Simulation summary

PBEsol gives neutral antisite tin on the iron sublattice in VFe2Sn (Fm-3m) (32-atom cell) (remark: not the ground state) an average outward displacement of the defect's nearest neighbors of 0.140 angstrom and a maximum host-atom displacement of 0.152 angstrom.
PET-OMat-S (machine-learned potential) predicts that W substituting for Mo in Ti2MoSi6 (C222) (1 in 4) has a substitution energy of 0.4 eV.
rev-vdW-DF2 gives a sheet of HfTiSe2Te2 (Pm) (1 layer) a cleaving energy of 0.3 J m⁻².
r2SCAN predicts that Ag3W (Fm-3m) (remark: doubtful) has a density of states within about 0.4 eV of the Fermi energy of 0.765 states/eV per atom.
Measurements on Al3GaN4 (alloy, P63mc) find a band gap of 5.2 eV (film, doped, 295 K, photoluminescence). LDA predicts that Al3GaN4 (Pm) has a calculated Eg of 3.8 eV.
PBE+D3(BJ) gives a 2D form of WMoSSe3 (Pmn21) (1 layer) (remark: doubtful) a valence band maximum below the vacuum level of 5.1 eV.
PET-OMAD-S (machine-learned potential) gives Hf3W3C2N4 (P321) an enthalpy of formation of -0.9 eV atom⁻¹.
PBEsol predicts that a neutral interstitial oxygen atom in PdTe2 (P-3m1) (27-atom cell) has a maximum host-atom displacement of 0.392 angstrom.
HSE06@PBE gives InGaAlAs3(10-10) surface (P63mc) (3.5 Å film) a valence band maximum below the vacuum level of 5.6 eV.
r2SCAN gives GaAl3SbAs3 (Amm2) an enthalpy of formation of -0.5 eV atom⁻¹.
PBE predicts that CrFeCoSi (F-43m) (remark: doubtful) has an a of 5.642 angstrom, a ρ of 7.205 g/cm3, an avg. NN distance rNN of 2.443 angstrom and a shortest interatomic distance d_min of 2.443 angstrom.
PBE+D3(BJ) predicts that Sb substituting for Hf in 1T-HfS2 (P-3m1) (under +3% of biaxial strain in the (0001) plane, 1 in 9) has an a of 3.706 angstrom, a cell parameter along the c axis of 5.673 angstrom, a mean dopant-site bond length (CN = 6) of 2.637 angstrom and a relative variation of the volume per atom of -0.985 %.
PBE+D3 predicts that SiAl2(10-10) surface (P-3m1) (17.2 Å film) (remark: doubtful: it includes the strain energy of another functional's geometry) has a surface energy of 1.1 J m⁻².
PBEsol predicts that a neutral sulfur self-interstitial in zincblende HgS (32-atom cell) has a maximum host-atom displacement of 1.113 angstrom.
PBEsol gives D0a NbNi3(100) surface (6.3 Å film) a work function of 4.8 eV.
r2SCAN+D3(BJ) predicts that a 2D form of In2GaSeS3 (P3m1) (2 layers) (remark: doubtful) has a work function of 3.8 eV.
HSE06@PBE gives a 2D form of HfSn2S5Se (Cm) (1 layer) (remark: doubtful) a valence band maximum below the vacuum level of 6.8 eV.
PET-OMAD-S+D3(BJ) (machine-learned potential) gives Cu3TaSe2S2 (Cmm2) an excess enthalpy over a mechanical mixture of P-43m Cu3TaS4 and P-43m Cu3TaSe4 of -4.640 meV atom⁻¹.
PBE gives a neutral N interstitial in InGa3Al2N6 (Cm) (24-atom cell) a maximum host-atom displacement of 0.643 angstrom.
PBEsol predicts that Mg6TeSeO12 (R-3) (remark: doubtful) has a hole conductivity effective mass (directional harmonic mean) of 4.446 m_0.
PET-OMat-S (machine-learned potential) predicts that a neutral interstitial hydrogen atom in MnGa2Se4 (I-42m) (28-atom cell, from the pure elements) has a formation energy E_f of 0.7 eV.
PBE gives TiMoFe2(110) surface (P4/mmm) (4.2 Å film) a surface energy of 2.2 J m⁻².
PBEsol predicts that Ge-III(001) surface (5.4 Å film, hydrogen-capped) has a calculated direct band gap of 1.900 eV.
PBEsol gives NiAs-type CrSb(11-20) surface (6.0 Å film) a net spin moment of 1.5 Bohr magnetons per atom.
PBE predicts that a neutral vacancy on the scandium sublattice (site 1 of 2) in Sc3In2N5 (C2/m) (30-atom cell, from the pure elements) has a formation energy E_f of 8.7 eV.
vdW-DF-cx predicts that a tantalum dopant on a tin site in SnReS3Se (P3m1) (1 in 4) has a density of states within about 0.4 eV of the Fermi energy of 0.466 states/eV per atom.
PBE predicts that an iron dopant on a ruthenium site in B20 RuSi (6.25% Fe) has an a of 4.720 angstrom, a mean dopant-site bond length (CN = 13) of 2.667 angstrom and a relative variation of the volume per atom of -0.976 %.
SevenNet-l3i5 (machine-learned potential) gives a phosphorus dopant on an oxygen site (next to 2 Nb) in ZrNbO4 (P-4m2) (1 in 16) a substitution energy of 4.6 eV.
In the lab, MnNiO3 (R-3) shows an ordered moment of 2.2 μB (for Mn, neutron diffraction). In the lab, MnNiO3 (rhombohedral, R-3) shows a band gap of 2.2 eV (nanostructure, UV-visible absorption). HSEsol predicts that ilmenite-type MnNiO3 has a calculated widest gap in the density of states around EF of 3.115 eV, a calculated occupied-unoccupied gap of 3.115 eV and a maximum spin magnetic moment on a single atom of 2.568 μB.
PBE predicts that a neutral aluminum self-interstitial in PdNiAl3 (P3m1) (30-atom cell, from the pure elements) (remark: doubtful: it includes the strain energy of another functional's geometry) has a formation energy E_f of 0.7 eV.
When In0.5Ga0.5N (alloy, wurtzite, P63mc) is measured, the band gap is 1.75 eV (film, 295 K, optical absorption). HSE06@PBE gives InGaN2(11-20) surface (P3m1) (10.1 Å film) a calculated direct band gap of 1.654 eV.
PBE gives ZrP2(010) surface (Pnma) (5.2 Å film) a valence band maximum below the vacuum level of 3.9 eV.